GaSO3Cl2F [#1] / HSE06 hybrid DFT / calculated smallest direct band-gap energy E_g,dir 6.12 eV
Ca2ScTaO6 [P21/m] / r2SCAN meta-GGA / calculated smallest direct band-gap energy E_g,dir 3.95 eV
ZnBeP2ON4 [#36] / HSE06 hybrid DFT / calculated smallest direct band-gap energy E_g,dir 4.23 eV
HgW2Re4Se8 [#2] / HSE06 hybrid DFT / calculated smallest direct band-gap energy E_g,dir 1.32 eV / calculated density 10.02 g/cm^3
OsIrGeP3 [#6] / HSE06 hybrid DFT / calculated smallest direct band-gap energy E_g,dir 1.00 eV / calculated density 10.04 g/cm^3 / formation energy with respect to competing phases 63 meV/atom
PdTc2O8 [P-4] / HSE06 hybrid DFT / calculated smallest direct band-gap energy E_g,dir 2.71 eV
MgZn3Se4 [I-42m] / HSE06 hybrid DFT / calculated smallest direct band-gap energy E_g,dir 2.68 eV / calculated E_gap with SO coupling 2.54 eV
Ag3InO6 [C2/m] / HSE06 hybrid DFT / calculated smallest direct band-gap energy E_g,dir 2.11 eV
Gd3LuGe4O14 [#166] / HSE06 hybrid DFT / calculated smallest direct band-gap energy E_g,dir 5.13 eV / calculated E_gap with SO coupling 4.83 eV
KGeSb [R3m] / HSEsol / calculated smallest direct band-gap energy E_g,dir 0.96 eV / calculated density 4.15 g/cm^3 / formation energy with respect to competing phases 39 meV/atom
beta-As2Te3 [R-3m] / optB86b-vdW / calculated smallest direct band-gap energy E_g,dir 0.11 eV; vs lab value: As2Te3 (C2/m): band gap = 1.0 eV (298 K)
ReSeS [#15] / HSE06 hybrid DFT / calculated smallest direct band-gap energy E_g,dir 1.88 eV; vs lab value: ReSeS (alloy, P-1): optical gap = 1.39 eV (exciton peak in optical absorption)